Ag5Cu2 in I4/mmm by PBEsol -> bulk modulus 129 GPa
Ni8Au3 in C2/m by PET-OMat-S (machine-learned potential) -> bulk modulus 179 GPa
ZrIrAs in P-6m2 by PBEsol -> bulk modulus 198 GPa
PtAuAg2 in Pmm2 by EAM (force field) -> bulk modulus 132 GPa
Y4ZnAl3 in P4/mmm, no. 123 by HSE06 -> bulk modulus 66 GPa
Pb4Sn2Mg2Te7S in P1 by PET-OMAD-S (machine-learned potential) -> bulk modulus 39 GPa
NaTaN2 in I-42d by PBEsol -> bulk modulus 69 GPa
Ba3Cu4Sb4 in C2/m, no. 12 by PET-MAD-S 1.6 (machine-learned potential) -> bulk modulus 50 GPa
Ti4V3C3N4 in R3m, no. 160 by MACE-MPA-0 (machine-learned potential) -> bulk modulus 284 GPa
TiCu5Ag3 in Imm2, no. 44 by PET-OMat-S (machine-learned potential) -> bulk modulus 113 GPa
ordered Ga0.5Al0.5P0.25As0.75 in Pmm2, no. 25 by GAM -> bulk modulus 62 GPa
Mo8Rh4AlNi3 in I4/mmm, no. 139 by PET-OMat-S (machine-learned potential) -> bulk modulus 225 GPa
Rh5Co7 in P3m1, no. 156 by PET-OMat-S (machine-learned potential) -> bulk modulus 165 GPa
ZnSe in Fm-3m by PBEsol -> bulk modulus 82 GPa [experimental value: ZnSe (zincblende, F-43m): bulk modulus 62 GPa (ultrasonic)]
Zr3Co3Zn2Hg in Amm2 by PBEsol -> bulk modulus 149 GPa
TiZnIn2 in P4/mmm by HSE06 -> bulk modulus 93 GPa
ordered AgAl0.25Ga0.75Te2 in Cm, no. 8 by PET-OMat-S (machine-learned potential) -> bulk modulus 37 GPa
Ca2LaIr in Pnma, no. 62 by PET-MAD-S 1.6 (machine-learned potential) -> bulk modulus 33 GPa
Ni4Cu3 in I4/mmm, no. 139 by MACE-MPA-0 (machine-learned potential) -> bulk modulus 166 GPa
Pd5Ag2Au in Cmmm, no. 65 by EAM (force field) -> bulk modulus 168 GPa
Ti12FeCo3 in C2/m, no. 12 by MACE-MPA-0 (machine-learned potential) -> bulk modulus 134 GPa
Co2Zr2TiGe4 in Cm, no. 8 by PET-OMat-S (machine-learned potential) -> bulk modulus 137 GPa
VGa2Al8 in P-1, no. 2 by PET-OMAD-S (machine-learned potential) -> bulk modulus 85 GPa
LaCoIrGe2 in I-4m2 by PBEsol -> bulk modulus 135 GPa
SrBi2HfS4O2 in P1 by MACE-MPA-0 (machine-learned potential) -> bulk modulus 33 GPa
Zr3VNi8Ga4 in Pm-3m, no. 221 by PET-OMat-S (machine-learned potential) -> bulk modulus 158 GPa
VIr2Al8 in Immm, no. 71 by MACE-MPA-0 (machine-learned potential) -> bulk modulus 151 GPa
Y3MnAl3SiGe in P-6, no. 174 by MACE-MPA-0 (machine-learned potential) -> bulk modulus 78 GPa
Al9NiPt5 in R3, no. 146 by PBEsol -> bulk modulus 161 GPa
CrZn8 in I4/mmm by SevenNet-0 (machine-learned potential) -> bulk modulus 69 GPa
BiSbSe2Te in R3m, no. 160 by PET-OMat-S+D3(BJ) (machine-learned potential) -> bulk modulus 33 GPa [experimental value: BiSbSe2Te (alloy, R-3m): bulk modulus 46.5 GPa (high-pressure X-ray diffraction)]
Ti5Cu in Cmmm, no. 65 by PBEsol -> bulk modulus 122 GPa